DFT results

[r2SCAN+U] NaMg2Cr2F14 [C2/m, monoclinic]: average potential for lithium uptake down to 1.5 V = 3.29 V, gravimetric Li capacity (1.5 V lower cut-off) = 546 mAh/g, volume change on Li uptake down to 1.5 V = -7 %
[r2SCAN+U] NiAs-type MnO [P63/mmc]: maximal altermagnetic spin-splitting energy = 0.76 eV, average altermagnetic spin splitting = 0.100 eV, altermagnetic (AM) stabilisation energy ΔE = min(E_non-AM) − min(EAM) = 2.4 meV per magnetic atom
[r2SCAN meta-GGA] LaTh3Co8 [P-4m2], (111) surface: E_surf = 1.48 J/m²
[PET-MAD, harmonic, on a structure that the potential relaxed and DFT didn't] Nb2MoTe4 [P63/m, hexagonal]: lowest Γ-point optical phonon frequency from a machine-learned potential (negative if imaginary) = 50 cm⁻¹, MLIP highest zone-center phonon frequency without the non-analytical correction = 249 cm⁻¹, lowest vibrational wavenumber among modes that double the unit cell (machine-learned force field, negative when imaginary) = 26 cm⁻¹, most negative phonon frequency (MLIP, 0 if no imaginary modes) = 0 cm⁻¹, maximum phonon frequency (machine-learning potential) = 249 cm⁻¹, average vibrational frequency calculated with a machine-learned force field = 147 cm⁻¹
[r2SCAN+rVV10] LiHgTl3Sb4 [P-43m]: theoretical band gap Eg = 0.00 eV
[r2SCAN meta-GGA] Mo2O5 [I41/amd, tetragonal]: formation energy per atom = -2.04 eV per atom
[r2SCAN meta-GGA] clinoenstatite-type MgGeO3: volume per atom = 10.9 Å^3/atom; vs experimental value: volume 10.88 Å³/atom (293 K, diffraction)
[r2SCAN+U] NiIn3O6 [Pcca, orthorhombic] (remark: the magnetic order is undecided): total magnetic moment per atom = 0.10 μB per atom
[Boltzmann equation in r2SCAN] SiBCP [R3m], temperature: 300: Tr(κL)/3 at 300 K from DFT (r2SCAN) and the Boltzmann transport equation = 345.04 W m⁻¹ K⁻¹, r2SCAN BTE phonon thermal conductivity κph in the direction of poorest heat conduction at 300 K = 286.10 W m⁻¹ K⁻¹, max-to-min anisotropy ratio of the phonon thermal conductivity at 300 K from r²SCAN BTE calculations = 1.31, mean relative phonon linewidth at 300 K (BTE, r2SCAN) = 0.10 %, r2SCAN BTE coherent share of κ_lat at 300 K = 0.00 %
[r2SCAN meta-GGA] NbO(PO4) [I-4m2]: theoretical direct band gap = 3.37 eV
[r2SCAN meta-GGA] HfTi2Mn8Zn [Cm], (100) surface: E_surf = 1.74 J/m²
[r2SCAN+rVV10] MgZr2SnO6 [P-1, triclinic]: theoretical band gap Eg = 2.10 eV